Calculated properties

Formula & Space group & Case & experiment & Functional & Remark & Result \\
\hline
PdNi3Si4 & Amm2, no. 38 & biaxially strained by -1% in the (100) plane & - & hybrid DFT (HSE06) & - & calculated energy band gap 0.00 eV \\
Cu2Ga3 & P-3m1, no. 164 & +2.25% strain applied along the [0001] axis & - & optB88-vdW & - & wavenumber of the lowest-lying optical phonon at the Brillouin zone centre (negative if imaginary) 73.52 cm^-1 \\
ordered WSi0.5Ge0.5 & P2/m, no. 10 & - & - & LDA+SOC & - & calculated energy band gap 0.00 eV \\
Ir5Al3 & Cmmm, no. 65 & keeping the Pt5Al3 lattice & - & DFT (r2SCAN) & - & density of states N(E) averaged over approximately E_F ± 0.2 eV 0.775 states/eV per atom \\
SrFeGe & P4/nmm, no. 129 & - & - & DFT (PBEsol) & not the ground state & V/N 22.7 A^3/atom \\
GePb2Si2C4Sn & P1 & -0.5% uniaxial strain along [001] & - & DFT (PBEsol) & - & V/N 16.0 A^3/atom \\
cassiterite (tin(IV) oxide) & - & external pressure of 4.5 GPa & - & DFT (r2SCAN) & - & wavenumber of the lowest-lying optical phonon at the Brillouin zone centre (negative if imaginary) 101.1 cm^-1 \\
Cu2SnSiO6 & Pmm2, no. 25 & - & - & PBEsol+SOC & not the ground state & net spin moment 0.20 Bohr magnetons per atom \\
Na2NiZnO4 & P2/m, no. 10 & - & - & DFT (r2SCAN) & - & formation enthalpy -1.42 eV atom⁻¹ \\
Sc6NiRu2Ir3 & C2/m, no. 12 & +2% strain applied along the [010] axis & - & DFT (r2SCAN) & - & wavenumber of the lowest-lying optical phonon at the Brillouin zone centre (negative if imaginary) 104.4 cm^-1 \\
wurtzite cadmium(II) telluride & P6_3mc, no. 186 & biaxially strained by +3% in the (11-20) plane & CdTe (P63mc): band gap 1.47 eV (film, UV-Vis absorption) & r2SCANh+SOC & - & calculated direct band gap 1.203 eV; energy difference ΔE with respect to the unstrained lattice 12.59 meV/atom; average in-plane normal stress (+ tensile, − compressive) 1.920 GPa \\
SrC2 & C2/m & - & - & AFQMC & - & cohesive energy E_c 5.731 eV atom⁻¹ \\